{"compound": "ordered TiTa₀.₅Nb₀.₅Ru₂", "space_group": "P4/mmm, tetragonal", "system": "+1% uniaxial deformation along [110]", "method": "r²SCAN", "V/N [Å³/atom]": 15.2}
{"compound": "Pb₃Pd₈Si", "space_group": "P6̄m2, hexagonal", "method": "SevenNet-0 (machine-learned potential)", "V/N [Å³/atom]": 17.7}
{"compound": "ScLaSb₂O₆", "space_group": "R3m, rhombohedral", "method": "LDA", "V/N [Å³/atom]": 17.1}
{"compound": "NbTi₂N₃", "space_group": "Immm, orthorhombic", "method": "AM05", "V/N [Å³/atom]": 9.7}
{"compound": "CrNbCSi", "space_group": "R3m", "system": "-1% biaxial strain in the (0001) plane", "method": "PBEsol", "V/N [Å³/atom]": 12.0}
{"compound": "sulphur", "space_group": "C2/m, monoclinic", "method": "PW91", "V/N [Å³/atom]": 18.7, "experiment": "S (Fddd): volume 25.52 Å³/atom (diffraction)"}
{"compound": "CdSnP2", "space_group": "R3m", "system": "+0.75% uniaxial strain along [0001]", "method": "PET-OMAD-S (machine-learned potential)", "V/N [Å³/atom]": 25.4}
{"compound": "In7PAs5Sb", "space_group": "R3m", "method": "LDA", "V/N [Å³/atom]": 28.1}
{"compound": "B3As3N8", "space_group": "Pm", "method": "PET-OMat-S+D3(BJ) (machine-learned potential)", "V/N [Å³/atom]": 9.8}
{"compound": "chromium monoxide", "space_group": "P4₂/mmc, tetragonal", "method": "r²SCAN", "V/N [Å³/atom]": 11.6}
{"compound": "PtH₄", "space_group": "I4₁md, tetragonal", "system": "+1% (001) biaxial strain", "method": "PET-OMAD-S (machine-learned potential)", "V/N [Å³/atom]": 7.9}
{"compound": "Sc3AlN4", "space_group": "Cmmm", "system": "+1.6% biaxial strain in the (001) plane", "method": "RPBE", "V/N [Å³/atom]": 11.3}